Calculated properties

Compound; Space group; Method; Remark; Result; measured
rutile VO2; P42/mnm; PBEsol; -; net moment 0.33 μB/atom; -
Co2RbAs2; I4/mmm, No. 139; r2SCAN; -; volume 20.2 Å³/atom; -
Cs2PtGe2; P-3m1; PBEsol; doubtful: the gap is so narrow that the bands may be inverted; hole mass (harmonic mean over directions) 0.437 m_e; -
indium zinc sulfide; Fmm2, No. 42; PBEsol; -; volume 23.4 Å³/atom; ZnIn2S4 (R3m): volume = 22.65 Å³/atom (diffraction)